Simulation summary

Task: estimate the GGA-PBE result for α-Mg.
Answer: incompressibility 36 GPa
Experimentally, Mg (P63/mmc) has a bulk modulus of 35.6 GPa (experimental value quoted from the AIP Handbook).

Q: What does WC give for a 2D sheet of Ga4Se3S (remark: doubtful)?
A: The IP is 5.84 eV.